As measured, unstrained Cs2TiGe3O9 (P63/m) has a volume of 15.46 Å³/atom (diffraction). With DFT-PBE, we obtain for Cs2TiGe3O9 (No. 176) ((0001) in-plane biaxial strain of +0.75%) an atomic volume of 16.5 Å³/atom.
Measurements on In0.75Ga0.25P (P63mc) find a band gap of 1.6 eV (nanostructure, 10 K, photoluminescence assigned to band-to-band emission). With DFT-PBE, we obtain for In3GaP4 (No. 160) a computed band gap E_g of 0.54 eV.
With MACE-MPA-0 (machine-learned potential), we obtain for beta-NiMn (-4.5% [111] uniaxial strain, lateral dimensions fixed) an energy difference ΔE with respect to the unstrained lattice of 29.64 meV/atom and a uniaxial stress (+ tensile, − compressive) of -17.91 GPa.
With PET-OMat-S (machine-learned potential), we obtain for Mg2Co3Cu3C2 (No. 115) (at 2.5 GPa) an atomic volume of 11.3 Å³/atom.
Calculations on zirconium(IV) chloride (No. 13) (uniaxial strain ε = -1.2% along [100]) with HSE06@PBE yield a computed band gap E_g of 5.19 eV.
With DFT (r2SCAN), we obtain for Mg2VP2O9 (No. 108) a largest local magnetic moment (spin contribution) of 1.090 μB.
Calculations on CrMoO6 (P4mm) with rSCAN (remark: doubtful: it includes the strain energy of another functional's geometry) yield a formation energy from the elements of -1.78 eV per atom.
With rev-vdW-DF2, we obtain for Pb2CuO2Cl2 (No. 139) a computed band gap E_g of 0.00 eV.
With DFT-PBEsol, we obtain for TiHf2NbSi4 (No. 47) a ρ_calc of 7.951 g/cm³, an avg. NN distance r_NN of 2.619 angstrom, a unit cell dimension a of 3.712 angstrom, a b-axis lattice constant of 4.550 angstrom, a cell parameter along the c axis of 7.544 angstrom and an average distance from the Nb site to its 12 nearest neighbors of 2.812 angstrom.
As measured, SnSe2 (P-3m1) has a volume of 25.73 Å³/atom (diffraction). Calculations on 1T-SnSe2 (P-3m1) with PBE+D3(BJ) yield an atomic volume of 25.6 Å³/atom.
Calculations on LaCrGe3 (No. 194) with DFT (r2SCAN) (remark: doubtful: it includes the strain energy of another functional's geometry) yield a formation energy from the elements of -0.46 eV per atom.
Calculations on In7AlP6Sb2 (No. 6) with DFT (r2SCAN) yield an average distance from the P site to its 4 nearest neighbors of 2.565 angstrom.